CSi9 (R3m) by PET-OMAD-S (machine-learned potential) => elastic constant C44 48.05 GPa, Poisson's ratio (Hill average) 0.269, Vickers hardness (empirical estimate) 8.022 GPa, longitudinal speed of sound in a polycrystal 8.291 km/s, transverse speed of sound in a polycrystal 4.662 km/s, elastic Debye temperature 589.4 K
fluorite-type LaH2 (Fm-3m) by DFT-PBEsol => elastic constant C44 47.78 GPa, Drude plasma energy (mean over directions) 3.950 eV, resistivity times mean free path, ρλ (mean over directions) 16.83 10⁻¹⁶ Ω m², Poisson's ratio (Hill average) 0.289, longitudinal speed of sound in a polycrystal 4.552 km/s, transverse speed of sound in a polycrystal 2.481 km/s; vs lab value: LaH2 (Fm-3m): plasma energy = 3.88 eV (film, ellipsometry)
Ga4AsPN2 (P-42m) by PET-OMAD-S (machine-learned potential) => elastic constant C44 73.95 GPa, Poisson's ratio (Hill average) 0.248, Vickers hardness (empirical estimate) 10.08 GPa, longitudinal speed of sound in a polycrystal 6.078 km/s, transverse speed of sound in a polycrystal 3.517 km/s, elastic Debye temperature 462.4 K
SnCs2Br4Cl2 (I4/mmm) by MACE-MPA-0 (machine-learned potential) => elastic constant C44 5.90 GPa, Poisson's ratio (Hill average) 0.228, longitudinal speed of sound in a polycrystal 2.120 km/s, transverse speed of sound in a polycrystal 1.259 km/s, elastic Debye temperature 123.3 K
InTe (P63/mmc) by DFT (LDA) => elastic constant C44 8.39 GPa
Zn4Cd3MgO8 (P3m1) by MACE-MPA-0 (machine-learned potential) => elastic constant C44 22.31 GPa
Au (Fm-3m) by DFT-PBEsol => elastic constant C44 37.68 GPa, transverse speed of sound in a polycrystal 1.157 km/s, elastic Debye temperature 151.5 K; vs lab value: C44 = 42 GPa (cubic, single crystal, 296.5 K), transverse speed of sound = 1200 m/s (293 K, hard drawn), Debye temperature = 165 K (fcc)
In3P2Sb (I-4m2) by MACE-MPA-0 (machine-learned potential) => elastic constant C44 30.06 GPa, Poisson's ratio (Hill average) 0.323, Vickers hardness (empirical estimate) 3.396 GPa, longitudinal speed of sound in a polycrystal 4.168 km/s, transverse speed of sound in a polycrystal 2.133 km/s, elastic Debye temperature 230.0 K